Calculated properties

1. KNa2BN2 (I4/mmm): r²SCAN bulk modulus B0 48 GPa
2. AlSmSrO4 (I4mm, #107): r²SCAN bulk modulus B0 169 GPa
3. spinel Al2CdS4: r²SCAN bulk modulus B0 88 GPa [observed: Al2CdS4 (I-4): bulk modulus = 44.6 GPa (powder, high-pressure X-ray diffraction)]
4. CaRh6B4 (P6/mmm): r²SCAN bulk modulus B0 198 GPa
5. Pd2Y3 (R-3, #148): DFT-LDA bulk modulus B0 80 GPa
6. SbTeSe4 (P2/m, #10): r2SCAN+rVV10 bulk modulus B0 34 GPa
7. Ni3Ca2Si5 (Ibam, #72): r²SCAN bulk modulus B0 117 GPa
8. Ga2MgGeN4 (I-42m, #121): r2SCAN+rVV10 bulk modulus B0 184 GPa
9. Ti7Ga2O6 (C2/m, #12): r²SCAN bulk modulus B0 179 GPa
10. Hf2CSb (P6_3/mmc, #194): GGA-PBEsol bulk modulus B0 155 GPa
11. LaIr2Ge2 (P4/nmm): r²SCAN bulk modulus B0 162 GPa
12. In2CuBa8 (C2/m, #12): r2SCAN+rVV10 bulk modulus B0 15 GPa